DFT-PBEsol predicts that monoclinic Cu1 F1 I2 V1 in No. 12 (pressurized to 6 GPa) has a net magnetic moment of 0.0 μB per atom.
DFT-PBEsol gives tetragonal TaVSe5 (tantalum vanadium selenide) in No. 107 (pressurized to 3 GPa) a net magnetic moment of 0.0 μB per atom.
PBE+U predicts that monoclinic BaCo2Mn2O8 (barium cobalt manganese oxide) in No. 12 has a net magnetic moment of 0.0 μB per atom.
DFT-PBEsol gives tetragonal La2RuAlO6 (lanthanum ruthenium aluminum oxide) in No. 123 (pressurized to 5 GPa) a net magnetic moment of 0.0 μB per atom.
DFT-PBEsol predicts that hexagonal MnRuAs (manganese ruthenium arsenide) in No. 189 (+3% (0001) biaxial strain, out-of-plane dimension fixed) has a net magnetic moment of 1.3 μB per atom. Experiment gives unstrained MnRuAs (P-62m) a saturation moment per atom of 1.32 μB (powder, saturation magnetization).
DFT-PBE predicts that MgCr2Te4 in Fd-3m (at 5 GPa) has a net magnetic moment of 0.9 μB per atom.
DFT-PBE gives rhombohedral Na2MnV3O8 (sodium manganese vanadium oxide) in No. 146 (remark: not the ground state) a net magnetic moment of 0.6 μB per atom.
DFT-PBEsol predicts that C14 Laves phase TiFe2 in No. 194 (under uniaxial strain of +1% in the [11-20] direction) has a net magnetic moment of 0.4 μB per atom.